Computed values

r2SCAN run on rhombohedral Li2SnWO6 [R3], mercury substitutional on lithium (Hg_Li) (site 1 of 2), 1-in-8 replacement finished: lattice constant a = 5.215 Å, lattice constant c = 13.77 Å, mean distance from the doped site to its 3 nearest neighbours = 2.188 Å, change in volume per atom = 3.863 %
PBEsol run on RbLaAu4O8 [I-4] finished: lattice constant a = 6.286 Å, lattice constant c = 10.19 Å
PBE run on Ag2AlGaSe4 [I-4] finished: lattice constant a = 6.038 Å, lattice constant c = 11.19 Å
PBEsol run on tetragonal TaAs [I41md], germanium substitutional on arsenic (Ge_As), 1-in-18 replacement finished: lattice constant a = 3.435 Å, lattice constant c = 11.59 Å, mean distance from the doped site to its 6 nearest neighbours = 2.610 Å, change in volume per atom = -0.038 %
PBEsol run on monoclinic CoAg2Cu [Cm] finished: lattice constant a = 9.056 Å, lattice constant b = 2.698 Å, lattice constant c = 9.288 Å
PBEsol run on cubic Mg3ZnO4 [Pm-3m] finished: lattice constant a = 4.228 Å
r2SCAN run on cubic Ca3AsCl3 [Pm-3m], selenium substitutional on chlorine (Se_Cl), 1-in-12 replacement finished: lattice constant a = 5.764 Å, mean distance from the doped site to its 4 nearest neighbours = 2.837 Å, change in volume per atom = 0.642 %
r2SCAN run on orthorhombic In3Al3AsSb5 [Pmm2], germanium substitutional on indium (Ge_In) (site 3 of 3), 1-in-6 replacement finished: lattice constant a = 4.400 Å, lattice constant b = 4.491 Å, lattice constant c = 18.68 Å, mean distance from the doped site to its 4 nearest neighbours = 2.649 Å, change in volume per atom = -0.708 %
PBEsol run on Mg2VBr6 [P-31m], Cd substituting for Mg, 1 in 6 finished: lattice constant a = 6.579 Å, lattice constant c = 5.946 Å, mean distance from the doped site to its 6 nearest neighbours = 2.740 Å, change in volume per atom = 1.235 %
PBE run on Ag3Sn, thin film exposing the (100) face, ~7 Å thick finished: lattice constant a = 5.259 Å, lattice constant b = 6.058 Å, mean distance to the nearest neighbour = 2.979 Å, height between the outermost atoms = 5.100 Å
PBEsol run on tetragonal Ni2B [I4/mcm], sulfur substitutional on boron (S_B), 12.5% S substitution finished: lattice constant a = 4.962 Å, lattice constant c = 4.289 Å, mean distance from the doped site to its 10 nearest neighbours = 2.230 Å, change in volume per atom = 3.672 %
PBE run on ZnSiN2 [R3m], B substituting for Si, 14.3% B finished: lattice constant a = 3.046 Å, lattice constant c = 15.61 Å, mean distance from the doped site to its nearest neighbour = 1.426 Å, change in volume per atom = -3.170 %
PBEsol run on LuAsO4 [I41/amd], Ge substituting for As, 1 in 8 finished: lattice constant a = 6.959 Å, lattice constant c = 6.239 Å, mean distance from the doped site to its 4 nearest neighbours = 1.757 Å, change in volume per atom = 0.344 %
PBEsol run on tetragonal HfSnO4 [I41md] finished: lattice constant a = 6.780 Å, lattice constant c = 6.432 Å
r2SCAN run on orthorhombic Hf3ZrO8 [Amm2], niobium substitutional on hafnium (Nb_Hf) (site 1 of 2), 1-in-6 replacement finished: lattice constant a = 3.574 Å, lattice constant b = 7.145 Å, lattice constant c = 10.32 Å, mean distance from the doped site to its 4 nearest neighbours = 2.006 Å, change in volume per atom = -0.436 %
r2SCAN run on ScCu2InO4 [P-3m1], Cl substituting for O (site 1 of 2), 1 in 16 finished: lattice constant a = 3.314 Å, lattice constant c = 11.55 Å, mean distance from the doped site to its nearest neighbour = 2.253 Å, change in volume per atom = 3.145 %
PBEsol run on zinc-blende CuCl finished: lattice constant a = 5.294 Å; vs observed: a = 5.406 Å (γ, cubic, 298 K)
PBEsol run on monoclinic CsGeBr2I [Pm] finished: lattice constant a = 5.553 Å, lattice constant b = 5.810 Å, lattice constant c = 5.553 Å
PBE run on orthorhombic NiGe [Pnma] finished: lattice constant a = 5.390 Å, lattice constant b = 3.483 Å, lattice constant c = 5.852 Å; vs observed: a = 5.381, b = 3.428, c = 5.811 Å (diffraction, on the paper's own axes)
PBE run on zinc-blende AlP, mercury substitutional on aluminum (Hg_Al), 1-in-27 replacement finished: lattice constant a = 5.520 Å, mean distance from the doped site to its 4 nearest neighbours = 2.536 Å, change in volume per atom = 0.766 %
r2SCAN run on Pb4C3Ge [P-4m2] finished: lattice constant a = 3.871 Å, lattice constant c = 11.64 Å
r2SCAN run on monoclinic HfZrGe2O8 [C2], indium substitutional on germanium (In_Ge) (site 2 of 2), 1-in-4 replacement finished: lattice constant a = 7.013 Å, lattice constant b = 10.54 Å, lattice constant c = 4.963 Å, mean distance from the doped site to its 4 nearest neighbours = 2.034 Å, change in volume per atom = 3.954 %
PBE run on tetragonal Al [I4/mmm], substitutional zinc atom (Zn_Al), 1-in-36 replacement finished: lattice constant a = 2.852 Å, lattice constant c = 4.045 Å, mean distance from the doped site to its 12 nearest neighbours = 2.850 Å, change in volume per atom = -0.172 %
PBEsol run on Sr2HfSnO6 [P4/m] finished: lattice constant a = 5.691 Å, lattice constant c = 4.132 Å, density = 7.052 g/cm³, mean distance to the nearest neighbour = 2.168 Å, mean distance from Hf to its 6 nearest neighbours = 2.057 Å